## cubic Cu4Fe3LaO12 in No. 204
r²SCAN+U results
calculated Eg: 0.19 eV

## Pt6Be2Al7 in C2/m
r2SCAN meta-GGA results
calculated Eg: 0.00 eV

## Sr2ScP2Cl in P-3m1, no spin
r2SCAN meta-GGA results
calculated Eg: 0.66 eV

## N2S3O5 in Cm
HSE06 hybrid DFT results
calculated Eg: 3.75 eV

## LaP3O9 in C2221
r²SCAN0 results
calculated Eg: 8.71 eV

## monoclinic Al2S3 in No. 9
HSE06 hybrid DFT results
calculated Eg: 3.99 eV
lab value: Al2S3 (P61): band gap = 4.1 eV

## hexagonal Cu2Y in No. 191
r2SCAN meta-GGA results
calculated Eg: 0.00 eV
lab value: Cu2Y (Imma): band gap = 0 eV (a metal, no gap)

## tetragonal BiF6K in No. 87
PBE0 results
calculated Eg: 6.65 eV

## orthorhombic LaO11Sr2Ta3 in No. 71
HSE06 hybrid DFT results
calculated Eg: 4.62 eV

## RbPd2H2 in I4/mmm
r2SCAN meta-GGA results
calculated Eg: 0.00 eV

## monoclinic Co8K14O23 in No. 12
r²SCAN+U results
calculated Eg: 1.70 eV

## BaYCuSe3 in P21/m
HSEsol results
calculated Eg: 1.43 eV

## cubic LaLuZn4 in No. 216
r2SCAN meta-GGA results
calculated Eg: 0.00 eV

## Fe2O3 in Cmce
r²SCAN+U results
calculated Eg: 1.83 eV
lab value: Fe2O3 (hematite, R-3c): band gap = 2.1 eV (n-type)

## rhombohedral Bi2ClTe in No. 166
HSE06 hybrid DFT results
calculated Eg: 0.00 eV

## NiMnWO6 in P-31c
DFT (PBE) results
calculated Eg: 1.06 eV

## olivine MnNaO4P
HSE06 hybrid DFT results
calculated Eg: 4.86 eV
lab value: band gap = 5.18 eV (powder, UV-vis absorption)

## BaMn2O3 in Immm
r²SCAN+rVV10 results
calculated Eg: 1.38 eV

## monoclinic Cl6CuRb2V in No. 12
r²SCAN+rVV10 results
calculated Eg: 0.36 eV

## monoclinic GeNi3P2 in No. 9
r2SCAN meta-GGA results
calculated Eg: 0.00 eV

## tetragonal As2Th
DFT (PBE) results
calculated Eg: 0.00 eV

## orthorhombic F3IO3Pb2 in No. 39
r²SCAN+rVV10 results
calculated Eg: 3.39 eV

## tetragonal Eu2H6LiMg in No. 123
r2SCAN meta-GGA results
calculated Eg: 0.00 eV

## BiAuOI2 in Cmme
HSE06 hybrid DFT results
calculated Eg: 0.50 eV

## AcBr3 in P63/m
HSE06 hybrid DFT results
calculated Eg: 5.20 eV

## trigonal Al2Mg2S2Se3 in No. 164
HSE06 hybrid DFT results
calculated Eg: 2.40 eV

## cubic Cl6K2Te
HSE06 hybrid DFT results
calculated Eg: 3.20 eV

## GeF2 in Pnma
HSE06 hybrid DFT results
calculated Eg: 5.47 eV

## tetragonal SnSr2Te3 in No. 139
r²SCAN+rVV10 results
calculated Eg: 0.96 eV

## RbKAu2Te2 in Pmma
HSE06 with spin-orbit coupling results
calculated Eg: 1.27 eV

## CsTlF3 in Fm-3m
HSE06 hybrid DFT results
calculated Eg: 3.34 eV

## orthorhombic Ge2LiN3 in No. 36
HSE06 hybrid DFT results
calculated Eg: 4.43 eV
lab value: band gap = 4.16 eV